1. KIrS<sub>2</sub> [#160], uniaxially strained by +3% along [0001]: GW (G0W0 from HSE06) theoretical smallest direct gap 2.563 eV
2. Co2Ir [P-6m2]: optB88-vdW (remark: not the ground state) volume 12.4 Å³ per atom
3. Li<sub>2</sub>MgCdBiSb [#25], [001], [100] shear strain component = +3.6%: DFT (PBEsol) energy relative to the unstrained cell 2.659 meV/atom, shear stress 0.947 GPa
4. In<sub>2</sub>Ga<sub>2</sub>AlAs<sub>5</sub> [#119]: SCAN0 theoretical smallest direct gap 1.806 eV
5. BaPt4In [F-43m]: SCAN+rVV10 formation energy -0.62 eV per atom
6. CuAlSnSe<sub>4</sub> [#82], (001) biaxial strain, ε = +1%: r2SCAN meta-GGA energy relative to the unstrained cell 0.804 meV/atom, mean in-plane stress, positive in tension 0.502 GPa
7. TiSn<sub>2</sub>S<sub>3</sub>Se<sub>3</sub> [#146]: rVV10 (remark: without LO-TO splitting) highest zone-center phonon 320 cm⁻¹
8. SnS [#36], at p = 4 GPa: r2SCAN+rVV10 lattice constant a 3.961 Å, lattice constant b 11.06 Å, lattice constant c 4.076 Å, density 5.610 g/cm³, mean distance to the nearest neighbour 2.582 Å, shortest distance from Sn to its first shell of neighbours 2.582 Å; vs experiment: SnS (orthorhombic, Pnma) at ambient pressure: density = 5.08 g/cm³
9. La<sub>3</sub>ScS [#221]: r2SCAN meta-GGA lowest optical phonon at the zone centre (negative if imaginary) 58.82 cm⁻¹
10. NiPt5Fe2 [I4/mmm]: r2SCAN meta-GGA lattice constant a 5.480 Å, lattice constant c 7.557 Å, density 16.77 g/cm³, mean distance to the nearest neighbour 2.706 Å, shortest distance from Ni to its first shell of neighbours 2.706 Å, longest distance from Ni to its first shell of neighbours 2.740 Å
11. SrMgZn2 [R-3m], on the lattice of SrMgCu2: HISS theoretical band gap 0.00 eV
12. Cs<sub>2</sub>LiIrO<sub>6</sub> [#225]: MACE-MPA-0+D3(BJ) (machine-learned potential) lowest optical phonon at the zone centre (negative if imaginary) 20.05 cm⁻¹
13. CsY<sub>2</sub>TlSe<sub>4</sub> [#187], uniaxially strained by -0.5% along [0001]: optB88-vdW volume 30.6 Å³ per atom
14. cubic ReO<sub>3</sub>, uniaxially strained by +1% along [111]: r2SCAN meta-GGA resistivity from phonons at 300 K (in the basal plane) 6.118 μΩ cm, resistivity from phonons at 300 K (along c) 5.926 μΩ cm, electron-phonon coupling constant λ 0.234, electrons' mean free path at 300 K 22.61 nm; vs experiment: unstrained ReO3 (Pm-3m): resistivity = 10 μΩ cm (300 K), resistivity = 9.2 μΩ cm (295 K)
15. filled beta-cristobalite-type CsTaN<sub>2</sub>: WC theoretical band gap 2.13 eV; vs experiment: band gap = 2.2 eV (powder, diffuse reflectance)
16. La<sub>3</sub>YS<sub>6</sub> [#156]: HSE06 hybrid DFT volume 25.8 Å³ per atom